compound  space group  system  functional  remark  result  experiment
BCl3  P6_3/m, No. 176  at 8 GPa  LDA  -  bulk modulus 60 GPa  -
NaAuTe2  C2/m, No. 12  -  MACE-MPA-0 (machine-learned potential)  doubtful: it relaxed to a cell whose proportions differ from the given one's by over 8%  formation energy -0.45 eV per atom  -
Co4PtNi3  C2/m  -  r²SCAN  -  density of states within about 0.2 eV of the Fermi level 1.052 states/eV per atom; spin polarisation near the Fermi level -71.74 %; largest spin moment on one atom 1.964 μB  -
SnZnSSe  P6_3mc, No. 186  -  HSE06  -  theoretical smallest direct gap 1.749 eV; hole mass (harmonic mean over directions) 0.573 m_e  -
HfRhPtZn  I-4m2, No. 119  -  LDA  doubtful: it includes the strain energy of another functional's geometry  formation energy -0.89 eV per atom  -
C3H3ClN2O3  P2_1/m, No. 11  -  RS-DDH  -  theoretical band gap 6.22 eV  -
KCrTeO6  P312, No. 149  at 5 GPa  PBEsol  -  largest spin moment on one atom 0.974 μB  -
Cs2TaBr6  Fm-3m, No. 225  -  BEEF-vdW  -  volume 39.1 Å³ per atom  -
Ni3In  I4/mmm, No. 139  -  PET-OMat-S (machine-learned potential)  -  formation energy -0.05 eV per atom  Ni3In (P63/mmc): formation enthalpy = -0.122 eV per atom (at 298 K)
Ta2Co  I4/mcm, No. 140  -  HSE06  -  formation energy -0.06 eV per atom  -
In2Sb2S3Te3  P2/m, No. 10  +2.4% shear strain between [100] and [010]  rev-vdW-DF2  -  theoretical band gap 0.00 eV  -
Fe5InAl4  P4/mmm, No. 123  -  SevenNet-l3i5 (machine-learned potential)  -  formation energy -0.26 eV per atom  -